Computed values

At the r2SCAN+rVV10 with HSE06 band edges level, Bi2Al4O9 (010) (Pbam) on a ZnO (11-20) (P6_3mc) substrate shows a VBO (Bi2Al4O9 − ZnO) of 0.0262 eV and a CBO (Bi2Al4O9 − ZnO) of 1.36 eV.
According to r2SCAN+rVV10, TiSi2 (010) (Fddd)/Pd3Te2 (110) (Cmcm), fit 3 has a work of separation per unit area of 2.55 J/m², a minimum interfacial distance of 2.29 Å and a contact potential difference (CPD) of -0.569 eV.
According to r2SCAN+rVV10 with HSE06 band edges, P-43m Cu3TaSe4(110) on F-43m ScPtSb(110) has a VBO (Cu3TaSe4 − ScPtSb) of -1.65 eV and a CBO (Cu3TaSe4 − ScPtSb) of -0.0359 eV.
According to r2SCAN+rVV10, Ir (001) in contact with ZrO2 (−111) (baddeleyite structure) (remark: this method failed a lab check: a work of adhesion's change between two substrates) has an interface separation energy of 1.67 J/m², a work of adhesion (capped at twice the metal surface energy) of 1.67 J/m² and a contact angle of 122 °.
At the HSE06 + spin-orbit coupling level, MgS/Ge on GaAs(110) shows a VBO (MgS − Ge) of -3.31 eV, a theoretical band gap Eg of MgS of 4.53 eV and a theoretical band gap Eg of Ge of 0.711 eV.
At the DFT (r2SCAN) level, FeGe (space group P4/mmm, no. 123) shows a V/N of 13 Å³ per atom. When FeGe (P213) is measured, the volume is 12.89 Å³/atom (diffraction).
At the r2SCAN+rVV10 level, LuMg (100) (Pm-3m)/Ba2SnO4 (001) (I4/mmm) shows a minimum interfacial distance of 2.04 Å and an interfacial dipole of 2.67 eV.
At the r2SCAN+rVV10 level, Nb2O5 (100) (C2/c)/Xe (111) (Fm-3m) shows a work of separation per unit area of 0.177 J/m², a minimum interfacial distance of 3.42 Å and an interfacial dipole of 0.0555 eV.
At the r2SCAN+rVV10 level, F-43m TiPtGe(110) on Ama2 Sr2SnS4(100) shows a work of separation per unit area of 1.44 J/m², a minimum interfacial distance of 2.23 Å and an interfacial dipole of 0.874 eV.
According to RPBE against the same mixture relaxed again, YPm2Si2 (space group P4/mbm, no. 127) (compare: mixture) has a RPBE energy relative to the mixture of competing phases of -28 meV atom⁻¹.
At the r2SCAN+rVV10 level, Cu (111) in contact with SrO-terminated SrTiO3 (001) (cubic perovskite type) shows an equilibrium interfacial distance d0 of 2.69 Å.
At the HSE06 + spin-orbit coupling level, the interface of In0.125Al0.25Ga0.625N with Al0.75In0.25N, pseudomorphic on GaN(10−10) (remark: this method failed a lab check: barrier for holes) shows a VBO (In0.125Al0.25Ga0.625N − Al0.75In0.25N) of 0.196 eV.
At the r2SCAN+rVV10 level, Pnma LaAsTe(001) on R-3m CuAlO2(01-12) shows a work of separation per unit area of 0.659 J/m², a minimum interfacial distance of 2.66 Å and an interfacial dipole of 0.294 eV.
According to r2SCAN+rVV10, ScPO4 (110) (I4_1/amd)/CaGe2O5 (10-1) (P-1) has a work of separation per unit area of 1.48 J/m², a minimum interfacial distance of 2.05 Å and an interfacial dipole of 2.00 eV.
According to r2SCAN+rVV10, R-3m Ba3P2O8(0001) on R-3m Bi2Te2S(0001) has a work of separation per unit area of 0.242 J/m², a minimum interfacial distance of 3.54 Å and an interfacial dipole of -0.266 eV.
According to r2SCAN+rVV10, Ir(111) on Hf-ended SrHfO3(010) (orthorhombic perovskite structure) has an equilibrium interfacial distance d0 of 2.15 Å.